Compound  Space group  System  Theory  Result  experiment
La2Mn2O3Se2  I4/mmm  transition: Néel  r2SCAN fit to orders  Curie–Weiss temperature Θ_CW from exchange parameters fitted to magnetic orderings -892 K; width of the magnon spectrum from mapping the energies of magnetic orders onto a spin model 52 meV; magnon speed from a fit to the energies of magnetic configurations 14.8 km/s  -
aluminum chromium oxide AlCrO3  R-3  -  r2SCAN+U  formation enthalpy -2.87 eV/atom  -
lanthanum nickel oxide La2NiO4  I4/mmm  -  r2SCAN  lattice mismatch strain on Fe(001) (best symmetry-preserving match) 4.6 %; smallest commensurate supercell area on Fe(001) with at most 2% strain 74 Å²; epitaxial strain on Fe(001) (best simple symmetry-preserving lattice match) 4.6 %; epitaxial strain on Fe(001) (best simple match) 4.6 %  -
iron indium fluoride Fe3In2F15  P4/mmm  -  r2SCAN+U  maximum local magnetic moment 4.07 Bohr magnetons; magnetisation μ_0M 0.00 T; FM stabilisation energy against the most favourable competing order -134 meV per magnetic atom  -
LaMnAsO  Cmcm  -  r2SCAN+rVV10  magnetic moment 0.00 μB/atom  -
rubidium cobalt oxide RbCoO2  I-42d  -  r2SCAN  density ρ 4.61 g/cc; ΔE vs. competing phases 12 meV atom⁻¹; E_coh per atom 4.22 eV/atom  RbCoO2 (orthorhombic, Pbca): density = 4.46 g/cm³ (powder, directly measured, not X-ray density)
Mn-Ni-Zn compound MnNiZn  P4mm  -  r2SCAN  misfit strain for the best simple symmetry-preserving match to MgAl2O4(001) 1.0 %  -
BABF  P-62c  -  HSE06  calculated E_g^dir 8.40 eV  optical gap = 7.52 eV (UV absorption edge)
cobalt silicide Co5Si2  R-3m  -  PBE  maximum local magnetic moment 1.56 Bohr magnetons; magnetisation μ_0M 0.89 T; abs((N_↑ − N_↓)/(N_↑ + N_↓)) at E_F 52 %; FM stabilisation energy against the most favourable competing order 52 meV per magnetic atom  -
manganese cobalt silicide Mn3Co2Si3  P63/mcm  -  r2SCAN  maximum local magnetic moment 3.18 Bohr magnetons; magnetisation μ_0M 1.27 T; abs((N_↑ − N_↓)/(N_↑ + N_↓)) at E_F 14 %; FM stabilisation energy against the most favourable competing order 47 meV per magnetic atom  -
ZnAc2HfO6  I4/m  -  r2SCAN  formation enthalpy -3.32 eV/atom  -
cubic double perovskite barium zinc tungstate  -  -  r2SCAN  formation enthalpy -2.71 eV/atom  -